DFT results

Calculations on HgCdSSe (P3m1) with PBEsol yield a C44 of 12.38 GPa, a VRH Poisson's ratio of 0.376, an aggregate compressional wave velocity V_P of 3.390 km/s, a polycrystalline transverse sound velocity of 1.509 km/s and a Debye temperature from elastic wave velocities of 169.3 K.

With PBEsol, we obtain for tetragonal palladous oxide (at 10 GPa) a C44 of 20.17 GPa, a VRH Poisson's ratio of 0.436, an aggregate compressional wave velocity V_P of 5.571 km/s, a polycrystalline transverse sound velocity of 1.880 km/s and a Debye temperature from elastic wave velocities of 280.6 K.

With PBEsol, we obtain for L21 InAu2Hf a C44 of 62.22 GPa and a VRH Poisson's ratio of 0.404.

Calculations on InB2P3 (I-4m2) with PET-OMAD-S (machine-learned potential) yield a C44 of 75.13 GPa, a VRH Poisson's ratio of 0.274, an empirically estimated Vickers hardness of 9.353 GPa, an aggregate compressional wave velocity V_P of 6.919 km/s, a polycrystalline transverse sound velocity of 3.861 km/s and a Debye temperature from elastic wave velocities of 515.8 K.

With PBEsol, we obtain for cubic boron nitride (at 6 GPa) a C44 of 472.6 GPa, a VRH Poisson's ratio of 0.131, an aggregate compressional wave velocity V_P of 16.23 km/s, a polycrystalline transverse sound velocity of 10.57 km/s and a Debye temperature from elastic wave velocities of 1923 K. Measurements on BN (F-43m) at ambient pressure find a Debye temperature of 1860 K (calorimetric, T→0 limit from published cryogenic heat capacities). Measurements on BN (cubic, F-43m) at ambient pressure find a C44 of 480 GPa and a Poisson's ratio of 0.12 (polycrystal, 298 K). Measurements on BN (zinc blende, F-43m) at ambient pressure find a longitudinal speed of sound of 16 km/s (orientational average, inelastic X-ray scattering) and a transverse speed of sound of 10780 m/s (average calculated from measured elastic moduli).

Calculations on Ga2AlPAs2 (I-4m2) with PET-OMat-S (machine-learned potential) yield a C44 of 52.07 GPa, a VRH Poisson's ratio of 0.243, an empirically estimated Vickers hardness of 6.220 GPa, an aggregate compressional wave velocity V_P of 5.354 km/s, a polycrystalline transverse sound velocity of 3.120 km/s and a Debye temperature from elastic wave velocities of 363.9 K.

With LDA, we obtain for body-centered cubic elemental sodium (at 8 GPa) a C44 of 13.51 GPa and a VRH Poisson's ratio of 0.415. Experimentally, Na (bcc, Im-3m) at ambient pressure has a C44 of 4.34 GPa (single crystal, 299 K, adiabatic) and a Poisson's ratio of 0.342.

Calculations on cubic barium dichloride (Fm-3m) with PBEsol yield a C44 of 10.82 GPa, a VRH Poisson's ratio of 0.330, an aggregate compressional wave velocity V_P of 3.741 km/s, a polycrystalline transverse sound velocity of 1.886 km/s and a Debye temperature from elastic wave velocities of 198.9 K.

With PET-OMAD-S (machine-learned potential), we obtain for wurtzite zinc monosulfide a C44 of 29.49 GPa, a VRH Poisson's ratio of 0.299, an aggregate compressional wave velocity V_P of 5.387 km/s, a polycrystalline transverse sound velocity of 2.885 km/s and a Debye temperature from elastic wave velocities of 358.1 K. When ZnS (P63mc) is measured, the C44 is 28 GPa (single crystal, ultrasonic) and the Poisson's ratio is 0.31 (single crystal). When ZnS (F-43m) is measured, the transverse speed of sound is 2.78 km/s (from the shear modulus and density). When ZnS (zincblende, F-43m) is measured, the Debye temperature is 315 K. When ZnS (β, F-43m) is measured, the longitudinal speed of sound is 5.51 km/s.

Calculations on WRuGe2 (Fm-3m) with r2SCAN yield a C44 of 17.84 GPa, a free-carrier plasma energy averaged over all directions of 6.165 eV, a direction-averaged ρλ of 6.367 10⁻¹⁶ Ω m², a VRH Poisson's ratio of 0.427, an aggregate compressional wave velocity V_P of 4.629 km/s and a polycrystalline transverse sound velocity of 1.647 km/s.

With RPBE, we obtain for β-nickel monoaluminide a C44 of 117.0 GPa, a VRH Poisson's ratio of 0.301, an aggregate compressional wave velocity V_P of 6.533 km/s, a polycrystalline transverse sound velocity of 3.486 km/s and a Debye temperature from elastic wave velocities of 501.3 K. Experiment gives it a C44 of 113 GPa (β2 (CsCl type), single crystal, 298 K) and a Poisson's ratio of 0.313 (298 K).

Calculations on L12 Ag3Mg (Pm-3m) with PBEsol yield a C44 of 51.24 GPa, a VRH Poisson's ratio of 0.344, an aggregate compressional wave velocity V_P of 4.049 km/s, a polycrystalline transverse sound velocity of 1.975 km/s and a Debye temperature from elastic wave velocities of 257.0 K.